Calculated properties

Ag2PbO2 (C2/c), -2.4% biaxial strain in the (010) plane by SCAN+rVV10 → calculated Eg^dir 1.698 eV
NaLiSnF6 (P312) by DD-r²SCANH → calculated Eg^dir 11.80 eV
tetragonal CsCaP (P4/nmm), -0.5% isotropic strain within the (001) plane by SCAN0 → calculated Eg^dir 3.461 eV
SbNS2F6 (C2/m), at 2 GPa by optB88-vdW → calculated Eg^dir 2.434 eV
cubic NaBaAs (F-43m), cell parameters taken from NaBaSb by PBEsol+D3(BJ) → calculated Eg^dir 1.198 eV
tetragonal Cs2GeF2Cl4 (I4/mmm) by DD-PBE0 → calculated Eg^dir 6.736 eV
monoclinic BiGaO3 (Cm) by HSE06 hybrid DFT → calculated Eg^dir 4.218 eV
Tl3VO4 (Imm2), -0.75% uniaxial strain along [100] by HSE06 hybrid DFT → calculated Eg^dir 3.595 eV
trigonal elemental selenium (P3121), [11-20], [0001] shear strain component = +2.25% by vdW-DF2 → calculated Eg^dir 0.720 eV; vs expt.: unstrained Se (P3221): smallest direct gap = 1.95 eV (at an unstated temperature)
Cd2SnO4 (Pbam), +2.25% uniaxial strain along [001], other dimensions held by HSE06 hybrid DFT → calculated Eg^dir 2.019 eV
chalcopyrite copper indium disulfide, +1% isotropic strain within the (001) plane by evGW0@r²SCAN → calculated Eg^dir 0.481 eV; vs expt.: unstrained CuInS2 (chalcopyrite, I-42d): band gap = 1.53 eV (300 K)
rhombohedral Ba2AuP (R3m) by PBE0 → calculated Eg^dir 1.992 eV
InGa6P7 (I-4m2), on the lattice of InGa6As7 by GW (G₀W₀@r²SCAN) → calculated Eg^dir 1.534 eV
trigonal Ba2ZnH6 (P-3m1), +2.4% isotropic strain within the (0001) plane by DFT (PBEsol) → calculated Eg^dir 1.306 eV
rhombohedral barium hexafluorostannate (R-3) by SOGGA11 (remark: doubtful) → calculated Eg^dir 5.446 eV
10H-ZnS (P63mc), -1.5% biaxial strain in the (11-20) plane by GLLB-SC → calculated Eg^dir 3.705 eV; vs expt.: unstrained ZnS (zinc blende, F-43m): band gap = 3.68 eV (direct, bulk)